Calculated properties

| Compound | Space group | System | experiment | Method | Remark | Result |
|---|---|---|---|---|---|---|
| wurtzite ZnS | #186 | under biaxial strain of -3% in the (112̄0) plane | unstrained ZnS (P63mc): electron mass = 0.28 m_e (experimental value quoted from Madelung's 1992 compilation) | DFT (r2SCAN) | - | CBM effective mass 0.21 m_e |
| cubic KTaO₃ | - | [001] axis strained uniaxially by -4.5% | - | PET-OMAD-S (machine-learned potential) | - | E_strain 39.02 meV atom⁻¹; applied uniaxial stress (σ > 0 for tension) -23.67 GPa |
| β-Sn | #141 | - | resistivity = 9.01 μΩ cm (in the basal plane, at 273 K, on a single crystal), resistivity = 13.08 μΩ cm (white tin, single crystal, along c, 273 K), electron–phonon coupling constant = 0.72 (tunnelling) | DFT (r2SCAN) | - | phonon-limited in-plane resistivity ρab at 300 K 9.469 μΩ·cm; phonon-induced electrical resistivity in the c direction at 300 K 16.54 μΩ·cm; electron-phonon interaction constant lambda 0.803; mean free path le of conduction electrons at 300 K 8.598 nm |
| Ga₂InN₃ | #119 | - | - | PBE0@PBE | - | calculated Eg^dir 2.372 eV |
| ZrMoN | #156 | - | - | DFT (LDA) | - | density of states N(E) averaged over approximately EF ± 0.2 eV 0.310 states/eV per atom; avg. Fermi velocity vF 5.774 10⁵ m/s |
| HfTi₃N₂ | #38 | - | - | PET-OMat-S (machine-learned potential) | - | volume per atom 13 A^3/atom |
| BaIn4 | I4/mmm | - | - | DFT-PBEsol | - | formation enthalpy -0.4 eV/atom |
| GaBNP | #156 | under biaxial strain of +1.5% in the (0001) plane | - | DFT-PBEsol | - | lattice constant a 3.227 Å; cell length c 5.334 Å; density ρ 4.332 g/cm³; mean NN distance 1.785 Å; smallest first-neighbour distance of phosphorus 2.000 Å; largest P–ligand distance in the first coordination shell 2.000 Å |
| NiRhAl2 | P4/mmm | - | - | PET-OMat-S (machine-learned potential) | without LO-TO splitting | highest optical phonon frequency at Γ 386 1/cm |
| Ga₂AlN₃ | #156 | under biaxial strain of +3% in the (0001) plane | - | DFT-PBEsol | - | strain component in the direction normal to (0001) -1.214 % |
| SiGe | #166 | - | - | PET-OMAD-S (machine-learned potential) | - | bulk modulus B 76 GPa |
| LiGaAl | #194 | - | - | DFT (r2SCAN) | - | formation enthalpy -0.2 eV/atom |
| Ti₃CdN | #221 | - | - | DFT-PBEsol | - | directionally averaged bare plasma frequency 2.896 eV; direction-averaged ρλ 13.04 10⁻¹⁶ Ω m²; Poisson's ratio (Voigt–Reuss–Hill average) 0.278; longitudinal sound velocity vl (polycrystalline) 6.745 km/s; S-wave velocity of the polycrystalline material 3.743 km/s; Debye temperature from elastic constants 513.2 K |
| ScAgO2 | P63/mmc | - | - | GW (G0W0 from PBEsol) | - | calculated Eg^dir 4.004 eV |
| rocksalt ScN | - | [110] axis strained uniaxially by +2.4% | unstrained ScN (Fm-3m): volume = 11.39 Å³/atom (diffraction) | PET-MAD-S 1.6 (machine-learned potential) | - | volume per atom 11 A^3/atom |
| 3R-CuRhO₂ | - | +1.6% biaxial strain in (0001), no Poisson relaxation | unstrained CuRhO2 (3-layer polytype, R-3m): band gap = 1.9 eV (powder, absorption edge in diffuse reflectance) | revTPSS | - | calculated energy gap 0.8 eV |